With PET-OMAD-S (machine-learned potential), we obtain for A15 Cr3Si a longitudinal wave speed c_L in a polycrystal of 8.124 km/s, a transverse wave speed c_T in a polycrystalline solid of 4.776 km/s and a Debye temperature derived from elastic moduli of 705.9 K. Experimentally, Cr3Si (Pm-3n) has a Debye temperature of 439 K (film, from parallel-resistor fit to resistivity curve, Bloch-Grüneisen resistivity fit).
Calculations on 3C-SiC [#216] (uniaxial strain ∥ [110]: -1%) with GW (G0W0 from PBE) yield a calculated E_g^dir of 5.530 eV. In experiments on unstrained SiC (cubic, F-43m), the smallest direct gap is 6.0 eV (300 K).
Calculations on Ga2PAs [#156] with GGA-PBE yield a calculated E_g^dir of 0.701 eV. In experiments on GaP0.5As0.5 (alloy, F-43m), the smallest direct gap is 2.04 eV (polycrystal, 1e+17 carriers per cm³, 300 K, electroreflectance).
Calculations on Al2PAs [#160] with LDA yield an atomic volume of 21.1 Å³/atom.
With PBE+D3(BJ), we obtain for orthorhombic SiS2 [#72] (biaxially strained by +1.2% in the (100) plane) a shear modulus (VRH average) of 7.63 GPa, a Hill-averaged Young's modulus of 19.78 GPa, an E(ε) − E(0) of 1.294 meV/atom, a mean in-plane normal stress in the tension-positive convention of 0.864 GPa and a Poisson's ratio (Hill) of 0.296.
Calculations on zinc-blende ZnTe (biaxially strained by -1.2% in the (001) plane) with PET-MAD-S 1.6+D3(BJ) (machine-learned potential) yield an atomic volume of 27.7 Å³/atom. As measured, unstrained ZnTe (F-43m) has a volume of 28.08 Å³/atom (diffraction).
With GGA-PBEsol, we obtain for WMoN2 [P-6m2] an atomic volume of 10.0 Å³/atom.
Calculations on B3 AlAs (uniaxial strain ∥ [110]: -2.4%) with PET-OMAD-S (machine-learned potential) yield an E(ε) − E(0) of 4.298 meV/atom and a uniaxial stress (+ tensile, − compressive) of -2.483 GPa.
With LAK, we obtain for AlScN2 [#160] (uniaxial strain ∥ [1-100]: -1.6%) (remark: doubtful) a harmonic mean of the directional hole effective masses of 2.243 m0.
Calculations on C [#227] (uniaxial strain ∥ [001]: +0.8%) with GGA-PBE yield an atomic volume of 5.7 Å³/atom. As measured, unstrained C (Fd-3m) has a volume of 5.67 Å³/atom (293 K, diffraction).
With Stillinger-Weber (force field), we obtain for ZnHgSe2 [#156] a bulk elastic modulus of 59 GPa.
Calculations on TiHfC [#160] with PET-OMat-S (machine-learned potential) yield a ΔE_f of -0.66 eV/atom.
With SCAN, we obtain for cubic InP [#216] an atomic volume of 25.5 Å³/atom. Measurements on InP (F-43m) find a volume of 25.03 Å³/atom (diffraction).
Calculations on ScNaSe2 [#166] with GGA-PBEsol yield a CBM effective mass of 0.62 m0.
With LDA, we obtain for Al3NiPtRh [#99] (remark: doubtful: it includes the strain energy of another functional's geometry) a ΔE_f of -0.89 eV/atom.
Calculations on ZnMgSe2 [#156] (biaxially strained by -1% in the (0001) plane) with LDA yield a CBM effective mass of 0.12 m0.
With HSE06@PBE, we obtain for rock-salt ZnO [Fm-3m] (at 6 GPa) a calculated E_g^dir of 4.094 eV. In experiments on ZnO (adamantine, P63mc) at ambient pressure, the band gap is 3.3 eV (300 K).
With GGA-PBEsol, we obtain for zinc-blende CdSe [F-43m] (at 3 GPa) a cell length a of 5.979 Å, a ρ of 5.946 g/cc, an average nearest-neighbour interatomic distance of 2.589 Å, a shortest bond length from Se to its first coordination sphere of 2.589 Å, a distance from selenium to the furthest atom in its first coordination sphere of 2.589 Å and a volume strain ε_V of -4.971 %. Experimentally, CdSe (sphalerite, F-43m) at ambient pressure has a = 6.05 Å (298 K). Experimentally, CdSe (zincblende, F-43m) at ambient pressure has a density of 5.74 g/cm³ (300 K).
With GGA-PBEsol, we obtain for NaCl-type LaS an atomic volume of 24.5 Å³/atom. When LaS (Fm-3m) is measured, the volume is 24.24 Å³/atom (diffraction).
Calculations on InCuSn2 [#187] with GGA-PBEsol yield a DOS within ~0.2 eV of E_F of 0.416 states/eV per atom, a Drude plasma energy ħω_p averaged over directions of 8.030 eV, an in-plane Drude plasma frequency of 8.272 eV, a bare c-axis plasma frequency ω_p,c of 7.522 eV, a product of resistivity and electron mean free path, averaged over directions of 9.157 10⁻¹⁶ Ω m² and a ρ_0λ within the basal plane of 8.827 10⁻¹⁶ Ω m².
With GGA-PBEsol, we obtain for V2TaCN2 [#156] a lowest zone-center optical phonon frequency (negative if imaginary) of 161.9 cm^-1, a phonon resistivity ρ_ph perpendicular to c at room temperature of 15.92 uOhm cm, a ρ_ph(300 K) along c of 128.4 uOhm cm, an electron-phonon coupling strength λ of 0.277 and an average distance an electron travels between collisions at room temperature of 6.098 nm.
Calculations on Cd2SSe [#156] with PW91 yield a calculated band gap E_g of 0.76 eV.
Calculations on BaSr3 [Fm-3m] with PBE+D3 yield a DOS within ~0.4 eV of E_F of 1.344 states/eV per atom.
Calculations on GaAlScN3 [#156] with PET-OMAD-S (machine-learned potential) (remark: without LO-TO splitting) yield a highest-frequency Γ mode without LO–TO splitting of 704 cm^-1.